We ran PBEsol on Bi1 Rh1 Se1 in P2_13, #198 (under 6 GPa) and found that its median energy of the optical transitions is 1.937 eV.
We ran r2SCAN on Ag1 Au1 Ba1 in C2/m, #12 (-2.25% uniaxial deformation along [100], cell otherwise fixed) and found that its mean distance to the nearest neighbour is 2.977 Å, its shortest distance from Au to its first shell of neighbours is 2.781 Å and its longest distance from Au to its first shell of neighbours is 2.840 Å.
We ran MACE-MPA-0 (machine-learned potential) on HfTaNb in P3m1 and found that its formation energy is 0.06 eV per atom.
In the lab, Y6WO12 (R-3) shows a volume of 13.48 Å³/atom (diffraction). When Y6WO12 in R-3 is calculated with r2SCAN, the volume is 13.5 Å³ per atom.
When CH6N4O4 in P2_1/c, #14 is calculated with r²SCAN+D3(BJ) (remark: doubtful), the mean electron effective mass is 5.70 electron masses.
When Al4CO4 in Cmc21 is calculated with TASK, the theoretical band gap is 5.90 eV.
When CaTiCl5 in C2/c is calculated with r²SCAN+D3(BJ) (remark: doubtful), the mean electron effective mass is 3.33 electron masses.
When fcc argon in Fm-3m, #225 (under 1.5 GPa) is calculated with rVV10 (remark: doubtful), the hole mass (harmonic mean over directions) is 1.751 m_e.
We ran MACE-MPA-0+D3(BJ) (machine-learned potential) on Cu3 Nb1 O4 in I-42m, #121 and found that its lowest optical phonon at the zone centre (negative if imaginary) is -53.05 cm⁻¹.
When Si8 V1 W3 in Cmmm, #65 is calculated with PBEsol, the volume is 13.2 Å³ per atom.
When Ni7 Ti1 in P-6m2, #187 is calculated with vdW-DF2, the density of states within about 0.2 eV of the Fermi level is 1.494 states/eV per atom, the spin polarisation near the Fermi level is -43.64 % and the largest spin moment on one atom is 0.277 μB.
Experimentally, ZnTiO3 (R3c) has a = 5.095, c = 13.718 Å (powder X-ray diffraction). Experimentally, ZnTiO3 (R-3) has a density of 5.16 g/cm³. When LiNbO3-type zinc metatitanate is calculated with PBEsol, the lattice constant a is 5.078 Å, the lattice constant c is 13.73 Å, the density is 5.239 g/cm³ and the mean distance to the nearest neighbour is 1.892 Å.
We ran SevenNet-0 (machine-learned potential) on a sheet of SnS2 (remark: without LO-TO splitting) and found that its highest zone-center phonon frequency is 274 cm⁻¹.
We ran PBEsol on Mo1 Pt1 in Pmma, #51 (uniaxially strained by -0.5% along [100]) and found that its density of states within about 0.2 eV of the Fermi level is 0.737 states/eV per atom, its mean Fermi velocity is 3.700 10⁵ m/s, its energy relative to the unstrained cell is 0.610 meV/atom and its uniaxial stress, positive in tension is -2.610 GPa.
We ran r²SCANh on C6 N6 Na2 Pt1 in P-31m, #162 ((0001) in-plane biaxial strain of +1.5%) and found that its theoretical smallest direct gap is 6.885 eV.
We ran HSE06 on Sb2 Sc3 Se1 in Immm, #71 and found that its formation energy is -1.35 eV per atom.